When MgCd3S4 (P3m1) is calculated with GW (G0W0@r2SCAN), the calculated smallest direct gap is 2.735 eV.
We ran TASK on rhombohedral GaIn$_3$AsP$_3$ (R3m) and found that its calculated smallest direct gap is 1.024 eV.
When tetragonal CdAs$_2$ (P4$_3$2$_1$2) is calculated with LDA, the calculated smallest direct gap is 0.730 eV.
We ran r2SCAN on tetragonal Zr$_2$HfSiO$_8$ (I$\bar{4}$2m) (pressure: 15 GPa) and found that its calculated smallest direct gap is 5.145 eV.
When BaSiO3 (R-3m) (+2.4% biaxial strain in the (11-20) plane, other dimensions held) is calculated with TASK, the calculated smallest direct gap is 5.259 eV.
We ran HSE06+D3(BJ) on monoclinic Ga$_2$In$_2$Se$_3$Te (Cm) and found that its calculated smallest direct gap is 1.169 eV, its hole mass (harmonic mean over directions) is 0.234 m_e, its shear modulus (Hill average) is 19.86 GPa, its Young's modulus (Hill average) is 49.87 GPa and its Poisson's ratio (Hill average) is 0.255.
When rhombohedral Al$_2$Ga$_3$P$_2$Sb$_3$ (R3m) (under +2.25% shear between [11$\bar{2}$0] and [1$\bar{1}$00]) is calculated with r2SCAN, the calculated smallest direct gap is 0.414 eV.
We ran DD-RSH-CAM on monoclinic GaCl$_2$I (C2/m) (pressure: 1.5 GPa) and found that its calculated smallest direct gap is 5.528 eV.
We ran HISS on tetragonal AuY$_2$LiO$_2$Te$_2$ (P$\bar{4}$m2) (uniaxial strain ∥ [100]: +2.4%) and found that its calculated smallest direct gap is 2.312 eV, its energy relative to the unstrained cell is 4.256 meV/atom and its uniaxial stress, positive in tension is 2.857 GPa.
We ran GW (G0W0@r2SCAN) on CaC2N2Se2 (C2/c) and found that its calculated smallest direct gap is 5.421 eV.
We ran B1WC on tetragonal SnAg$_2$BeS$_4$ (I$\bar{4}$) and found that its calculated smallest direct gap is 1.999 eV.
We ran HSE06+D3(BJ) on rhombohedral In$_2$ZnSe$_4$ (R3m) and found that its calculated smallest direct gap is 0.770 eV. When In2ZnSe4 (alloy, I-42m) is measured, the smallest direct gap is 1.82 eV.
We ran HSE03 on Mg4ZnSe2Te3 (R3m) and found that its calculated smallest direct gap is 1.739 eV.
We ran PBEsol on antiperovskite Mg$_3$NSb and found that its calculated smallest direct gap is 0.933 eV. Experimentally, Mg3NSb (Pm-3m) has a smallest direct gap of 1.3 eV (film, 295 K, optical absorption onset).
When trigonal AgAuCl$_6$ (P312) (under +1.12% shear between [0001] and [1$\bar{1}$00]) is calculated with HSE06, the calculated smallest direct gap is 0.933 eV.
We ran HISS on trigonal PbCdSSe (P3m1) and found that its calculated smallest direct gap is 1.860 eV and its hole mass (harmonic mean over directions) is 0.990 m_e.
When trigonal InCu$_2$LaO$_4$ (P$\bar{3}$m1) (under biaxial strain of -1.5% in the (0001) plane) is calculated with HISS+SOC, the calculated smallest direct gap is 3.481 eV, the energy relative to the unstrained cell is 4.194 meV/atom and the mean in-plane stress, positive in tension is -2.864 GPa.
When rhombohedral Cu$_2$TeF$_6$ (R$\bar{3}$) is calculated with B3PW91, the calculated smallest direct gap is 2.176 eV.
We ran M06-2X on Cu2CdSnS2Se2 (C2) (+1.5% biaxial strain in the (001) plane, other dimensions held) and found that its calculated smallest direct gap is 3.576 eV.
When In2Al5Sb4As3 (R3m) is calculated with DD-PBE0, the calculated smallest direct gap is 0.791 eV.
We ran DD-RSH-CAM on monoclinic Sn$_2$BaRb$_2$Te$_4$ (C2/m) and found that its calculated smallest direct gap is 1.315 eV.
When hexagonal CaS (P6$_3$/mmc) (+1% strain along the [11$\bar{2}$0] axis, no transverse cell relaxation) is calculated with DD-PBE0, the calculated smallest direct gap is 4.317 eV. In experiments on unstrained CaS (phase not stated), the smallest direct gap is 5.34 eV (2 K, at X).
When Pb2Sn2Se2STe (Cm) is calculated with PBEsol, the calculated smallest direct gap is 0.225 eV.
When ZnAl2Se4 (I-42m) (-2% biaxial strain in the (110) plane) is calculated with PBEsol+D3(BJ), the calculated smallest direct gap is 1.871 eV. In experiments on unstrained ZnAl2Se4 (I-4), the band gap is 3.52 eV (13 K, optical energy gap).
When orthorhombic Ta$_2$O$_5$ (Cmmm) (under biaxial strain of +2.4% in the (100) plane) is calculated with vdW-DF-cx, the calculated smallest direct gap is 2.575 eV. In experiments on unstrained Ta2O5 (Amm2), the band gap is 4.0 eV (powder, diffuse reflectance).
We ran HSE06 on scheelite-type ZrGeO$_4$ (under biaxial strain of -0.75% in the (001) plane) and found that its calculated smallest direct gap is 6.108 eV, its energy relative to the unstrained cell is 1.806 meV/atom and its mean in-plane stress, positive in tension is -3.747 GPa.
We ran GAM on BaLuAgSe3 (Cmcm) and found that its calculated smallest direct gap is 1.849 eV.
When orthorhombic Al$_5$Sb$_3$Se$_3$ (Pmm2) (in the unit cell of Al$_5$As$_3$Se$_3$) is calculated with r2SCAN, the calculated smallest direct gap is 0.524 eV.
When TeO3 (R-3c) (+1.6% uniaxial strain along [0001], other dimensions held) is calculated with DD-PBE0, the calculated smallest direct gap is 2.965 eV.
When Cd3GeI8 (R-3m) (-0.5% biaxial strain in the (0001) plane) is calculated with HISS, the calculated smallest direct gap is 3.478 eV.
When monoclinic Y$_2$O$_3$ (C2/m) (under +2.25% shear between [100] and [010]) is calculated with HSE06, the calculated smallest direct gap is 5.814 eV. When unstrained Y2O3 (Ia-3) is measured, the band gap is 5.6 eV (approximate).
We ran MS1 on rhombohedral LaAlO3 (R-3c) (-1.6% uniaxial strain along [0001]) and found that its calculated smallest direct gap is 4.527 eV. When unstrained LaAlO3 (perovskite, R-3c) is measured, the band gap is 5.6 eV.